Zr4GeSb7 (Pm, #6) was studied in LDA, where its density of states within about 0.4 eV of the Fermi level equals 0.313 states/eV per atom. Zr2SrBaO6 (Amm2, #38) was studied in PBE, where its theoretical band gap equals 3.3 eV. Sn3As2 (Pn-3m) (at 1.5 GPa) was studied in PET-OMat-S (machine-learned potential), where its volume equals 30 Å³/atom. Within PBE, RuNbB (P-62m, #189) (+1.5% [11-20] uniaxial strain) is found to have a volume of 12 Å³/atom. SnGeO3 (C2/m, #12) was studied in r2SCAN+D3(BJ), where its lattice constant a equals 14.02 Å, its lattice constant b equals 2.972 Å, its lattice constant c equals 7.484 Å, its density equals 5.846 g/cm³, its mean distance to the nearest neighbour equals 1.926 Å and its β of the conventional cell equals 119.3 °. Within PBEsol, NbSb2 (C2/m, #12) ((010) in-plane biaxial strain of +1.6%) is found to have an energy relative to the unstrained cell of 7.501 meV/atom and a mean in-plane stress, positive in tension of 3.365 GPa. V2TiNbSi4 (Pmmm, #47) ((010) in-plane biaxial strain of +2%) was studied in PET-OMat-S (machine-learned potential), where its energy relative to the unstrained cell equals 9.845 meV/atom and its mean in-plane stress, positive in tension equals 5.324 GPa. Within WC, a sheet of ZrTe5 (+1.6% biaxial strain in its plane) is found to have a work function of 4.5 eV. Within PET-OMat-S+D3(BJ) (machine-learned potential), Hf2ZrS6 (C2/m) (-4.5% biaxial strain in the (001) plane) is found to have a volume of 20 Å³/atom. Within LDA, high tridymite (SiO2) (external pressure of 6 GPa) is found to have a theoretical smallest direct gap of 5.433 eV. In experiments on SiO2 (P42/mnm) at ambient pressure, the optical gap is 8.75 eV (single crystal, 290 K, optical absorption threshold). Ni12PtFeMn2 (Pmmm, #47) was studied in MACE-MPA-0 (machine-learned potential), where its shear modulus (Hill average) equals 92.48 GPa and its Young's modulus (Hill average) equals 239.4 GPa. Within RPBE, CsCl-type AlFe (-2% [001] uniaxial strain) is found to have a volume of 12 Å³/atom. In experiments on unstrained AlFe (Pm-3m), the volume is 12.32 Å³/atom (diffraction). Fe4Sm2Ba2O11 (Cmmm, #65) was studied in PBE+U, where its volume equals 13 Å³/atom. In the lab, Fe4Sm2Ba2O11 (Pmna) shows a volume of 12.64 Å³/atom (diffraction). Within PBEsol, a two-dimensional structure of NbBiSe4 (in-plane uniaxial ε = -0.75%, ⊥ shortest lattice translation) is found to have a work function of 5.5 eV. Within PW91, Cs2S3 (Cmc21) (+5.4% shear strain between [010] and [001]) is found to have a hole mass (harmonic mean over directions) of 3.394 m_e, an energy relative to the unstrained cell of 2.177 meV/atom and a shear stress of 0.361 GPa. Within PET-OMat-S (machine-learned potential), Ga2InAs2Sb (I-4m2, #119) ([110]–[001] shear strain: +2.4%) is found to have a lowest optical phonon at the zone centre (negative if imaginary) of 54.05 cm⁻¹.